[r²SCAN+rVV10] cesium hexachlorobismuthate(III) (Fm3̄m) (remark: without LO-TO splitting): maximum zone-center phonon frequency (no LO-TO splitting) = 285 1/cm
[r²SCAN+rVV10] lutetium tungsten nitride LuWN₃ (Pna2₁) (remark: without LO-TO splitting): maximum zone-center phonon frequency (no LO-TO splitting) = 966 1/cm
[r²SCAN+rVV10] potassium palladium selenide K₂PdSe₂ (Immm) (remark: without LO-TO splitting): maximum zone-center phonon frequency (no LO-TO splitting) = 234 1/cm
[DFT-r2SCAN] rubidium tin oxide Rb₂Sn₂O₃ (R3̄m) (remark: without LO-TO splitting): maximum zone-center phonon frequency (no LO-TO splitting) = 697 1/cm
[DFT-HSE06] trigonal lithium hexafluorozirconate (remark: without LO-TO splitting): maximum zone-center phonon frequency (no LO-TO splitting) = 579 1/cm
[DFT-r2SCAN] rubidium titanium fluoride RbTiF₅ (Pmmn) (remark: without LO-TO splitting): maximum zone-center phonon frequency (no LO-TO splitting) = 690 1/cm
[r²SCAN+rVV10] zinc iridium selenide ZnIr₂Se₄ (Fd3̄m) (remark: without LO-TO splitting): maximum zone-center phonon frequency (no LO-TO splitting) = 254 1/cm
[r²SCAN+rVV10] Tl2AcAgTe3 (R3m) (remark: without LO-TO splitting): maximum zone-center phonon frequency (no LO-TO splitting) = 146 1/cm
[r²SCAN+rVV10] Ba₃AsN (P6₃/mmc) (remark: without LO-TO splitting): maximum zone-center phonon frequency (no LO-TO splitting) = 473 1/cm
[r²SCAN+rVV10] hexagonal elpasolite Cs2NaAlF6 (R-3m) (remark: without LO-TO splitting): maximum zone-center phonon frequency (no LO-TO splitting) = 630 1/cm
[r²SCAN+D4] RhTeCl (C2/m) (remark: without LO-TO splitting): maximum zone-center phonon frequency (no LO-TO splitting) = 249 1/cm [expt.: RhTeCl (C2/m): highest zone-centre phonon = 252 cm⁻¹ (powder, film, 295 K, far-infrared transmission)]
[r²SCAN+rVV10] Li2BeF4 (Cmcm) (remark: without LO-TO splitting): maximum zone-center phonon frequency (no LO-TO splitting) = 921 1/cm